Simulation summary

| compound | space group | system | expt. | theory | remark | result |
|---|---|---|---|---|---|---|
| LuMo5 | P4/mmm | -0.5% uniaxial strain along [100] | - | HSE | - | density of states within about 0.2 eV of the Fermi level 0.621 states/eV per atom; energy relative to the unstrained cell 0.419 meV/atom; uniaxial stress, positive in tension -1.570 GPa |
| Sc3AlN4 | Pm-3m | at 5 GPa | - | GW (G0W0 from HSE06) | - | calculated band gap 1.73 eV |
| Cu2CdSnS2TeSe | P1 | - | - | LDA | doubtful: it includes the strain energy of another functional's geometry | energy of formation -0.35 eV per atom |
| NaBVO4 | I-4 | - | - | TPSS | - | net moment 0.14 μB per atom |
| ScTa3Zr2 | P-62m | - | - | GGA-PBEsol | - | lowest optical phonon at the zone centre (negative if imaginary) -46.86 cm⁻¹ |
| Cd5SSe2Te2 | R3m | - | - | r²SCAN | without LO-TO splitting | top optical phonon 213 cm⁻¹ |
| lanthanum oxyselenide | I4/mmm | -1% biaxial strain in the (001) plane | - | HSE | - | calculated band gap 3.53 eV |
| InGa4PSb4 | R3m | - | - | optB88-vdW | doubtful: it includes the strain energy of another functional's geometry | energy of formation -0.11 eV per atom |
| M-yttrium tantalate | - | - | band gap = 5.0 eV (transmittance) | vdW-DF3-opt2 | - | calculated smallest direct gap 4.280 eV |
| MnNi5 | P-6m2 | - | - | OFR2 | - | density of states within about 0.2 eV of the Fermi level 1.617 states/eV per atom; spin polarisation near the Fermi level -37.05 %; largest spin moment on one atom 1.725 μB |
| ZrNbMoCu | F-43m | - | - | HSE | - | density of states within about 0.2 eV of the Fermi level 0.737 states/eV per atom; mean Fermi velocity 4.406 10⁵ m/s; shear modulus (Hill average) 42.89 GPa; Young's modulus (Hill average) 118.6 GPa; elastic constant C11 223.8 GPa; elastic constant C12 141.6 GPa |
| AuAgCu2 | I4/mmm | - | - | r2SCAN+D3(BJ) | - | energy of formation 0.01 eV per atom |